Calculated properties

compound; space group; measured; method; result
orthorhombic BaCaGa₄O₈; Imm2; -; r²SCAN; formation energy -2.5 eV/atom
orthorhombic Cd₂TiO₄; Pbam; -; HSE06; formation energy -1.9 eV/atom
tetragonal Ba₃H₂TeI₂; I4mm; -; r²SCAN; magnetic moment 0.0 μB/atom
rhombohedral K₂AgBiCl₆; R3; -; r2SCAN+rVV10; volume 29 Å³/atom
trigonal Ta₂BS₂; P3̄m1; -; r2SCAN+rVV10, for the best-conducting or the mean polarisation; energy of the lowest plasmon for the best-conducting or the mean polarisation 22.36 eV
monoclinic Bi₂AsS₂; C2/m; -; r²SCAN; electron effective mass 0.24 m_e
hexagonal Ra₂CaCl₆; P6̄2m; -; HSE06; calculated band gap 5.4 eV
monoclinic Na(NH₃)I; Cc; -; rev-vdW-DF2; formation energy -0.6 eV/atom
Li2GeWO6; P312; -; r²SCAN; magnetic moment 0.0 μB/atom
HoPS4; I41/acd; -; r2SCAN+rVV10; "density 4.05 g/cm³; energy above competing phases -90 meV/atom"
tetragonal La₄O₄TeSe; P4/mmm; -; r²SCAN; "density 6.36 g/cm³; energy above competing phases 6 meV/atom; cohesive energy 6.53 eV/atom"
Sr3SnSe4; R3m; -; r²SCAN; electronic permittivity by r2SCAN 7.18
orthorhombic BeB₂S₄; Pna2₁; -; GW (G0W0@r2SCAN); calculated band gap 3.8 eV
tetragonal KNaCl₂; I4₁/amd; -; r2SCAN+rVV10; magnetic moment 0.0 μB/atom
Mg2SBr2; P-3m1; -; r2SCAN+rVV10; "density 3.52 g/cm³; energy above competing phases 8 meV/atom; cohesive energy 3.63 eV/atom"
monoclinic V₂O₅ (vanadium pentoxide); Cc; V2O5 (Pmmn): electronic permittivity = 4; r²SCAN; "electronic permittivity 5.19; lowest optical vibration at Γ 76 cm⁻¹; highest vibration at Γ, with the longitudinal shift 1083 cm⁻¹; mean frequency of the polar vibrations 218 cm⁻¹"
NaLiY2O4; C2; -; r²SCAN; electronic permittivity by r2SCAN 3.50
double perovskite Ca₂ScSbO₆; -; -; r²SCAN; "share of the lattice thermal conductivity that is tunnelling between modes at 300 K by the Boltzmann equation in r2SCAN 8 %; ratio of the best direction's lattice thermal conductivity to the worst's at 300 K by the Boltzmann equation in r2SCAN 1.10; lattice thermal conductivity in its worst direction at 300 K by the Boltzmann equation in r2SCAN 6.70 W/(m K); mean width of the phonons, as a share of their frequency, in r2SCAN at 300 K 1.8 %; lattice thermal conductivity in its best direction at 300 K by the Boltzmann equation in r2SCAN 7.37 W/(m K); free path beyond which half of the heat is carried at 300 K by the Boltzmann equation in r2SCAN 44.9 nm"
orthorhombic Th₃SiC; Cmcm; -; PBEsol, at 300 K with vibrations; volume at 300 K with vibrations by PBEsol 23.26 Å³ per atom
TbBS3; Pna21; -; r²SCAN; "largest coupling of a longitudinal thickness vibration 0.8 %; largest longitudinal piezoelectric strain coefficient 2.9 pC/N; largest longitudinal piezoelectric stress coefficient 0.32 C/m²; largest transverse coefficient e31,f of a clamped film 0.25 C/m²; largest longitudinal piezoelectric voltage coefficient 26.3 mV m/N; largest harvesting figure e31,f²/ε 0.6 GPa"
CuVO2F2; Cmcm; -; r2SCAN+rVV10; volume 11 Å³/atom
monoclinic Li₃PS₄ (lithium thiophosphate); Cm; -; r²SCAN; "electronic permittivity 3.97; lowest optical vibration at Γ 99 cm⁻¹; highest vibration at Γ, with the longitudinal shift 581 cm⁻¹; mean frequency of the polar vibrations 212 cm⁻¹"
MgS2; Pnma; -; r²SCAN; formation energy -1.0 eV/atom
monoclinic NbO₂Cl (niobium dioxide chloride); P2₁/m; -; r2SCAN+rVV10; calculated band gap 2.6 eV
orthorhombic NaAuSi; Imm2; -; r²SCAN; magnetic moment 0.0 μB/atom
InBO3; Pnnm; -; r²SCAN; electron effective mass 0.45 m_e
tetragonal CaTa₂H₆; I4/mmm; -; r²SCAN; calculated band gap 0.0 eV
rhombohedral SbBr₃ (antimony tribromide); R3c; -; HSE06; calculated least direct gap 3.02 eV
TcAlSi; P4/nmm; -; r2SCAN+rVV10; "density 6.36 g/cm³; energy above competing phases -135 meV/atom; cohesive energy 5.75 eV/atom"
CsTlTe3; Imm2; -; r2SCAN+rVV10; calculated band gap 1.0 eV
rhombohedral CdCl₂ (cadmium chloride); R3̄m; -; r2SCAN+rVV10; calculated Kane energy of the transition across the least direct gap 2.83 eV
cubic Sc2O3; Ia-3; formation enthalpy = -1908 kJ/mol (298 K, Kubaschewski thermochemical tables); r²SCAN; formation energy -3.9 eV/atom